Simulation summary

CoAl2 (P-3m1) / EAM (force field) (remark: doubtful: it relaxed to a cell whose proportions differ from the given one's by over 8%) / lowest optical phonon frequency at Γ (imaginary shown as negative) 124.8 1/cm
Zr2MoRu3Si3 (Amm2) / PET-OMat-S (machine-learned potential) / Hill-averaged shear modulus G_H 90.73 GPa / VRH Young's modulus 236.4 GPa
GaSe, nanosheet / HSE06@PBE / theoretical smallest valence-to-conduction band gap at the same k-point 3.104 eV
InSbNi2O6 (R3), biaxial ε_∥ = +2%, (0001) plane / GGA-PBEsol / largest atomic spin magnetic moment 1.399 μB / energy relative to the unstrained structure 7.611 meV/atom / mean in-plane stress σ_∥ (positive = tensile) 5.551 GPa [measured: InSbNi2O6 (R3): ordered moment = 1.89 μB (for Ni, at 1.7 K, by neutron diffraction, on a powder)]
PtSe2, nanosheet / GGA-PBEsol / valence band maximum below the vacuum level 5.72 eV
Bi2Sb2P3I3 (Cm), biaxial ε_∥ = -1%, (001) plane / PBE+D3(BJ) / V/N 30.1 A^3/atom
Ga2AlBP4 (Pm), biaxial ε_∥ = -4.5%, (001) plane / GGA-PBEsol / energy relative to the unstrained structure 52.27 meV/atom / mean in-plane stress σ_∥ (positive = tensile) -10.78 GPa
Rh3MnO6 (Cmmm) / PBE+U / magnetization M 0.45 μB per atom
Rh3Cu (Pmmm), same cell size and shape as Pt3Cu / r²SCAN / theoretical energy band gap 0.00 eV
In2CuBi (Fm-3m), at 8 GPa / GGA-PBEsol / cell length a 6.980 Å / calculated density 9.810 g cm⁻³ / average nearest-neighbor distance ⟨d_NN⟩ 3.022 Å / mean distance d_avg of the 8 nearest atoms from the In site 3.022 Å
Ga2AlAs3 (P3m1) / r²SCAN (remark: without LO-TO splitting) / highest phonon wavenumber at q = 0 (without LO–TO splitting) 371 1/cm
Ga3InN4 (R-3m), pressure: 20 GPa / PET-OMat-S (machine-learned potential) / V/N 9.7 A^3/atom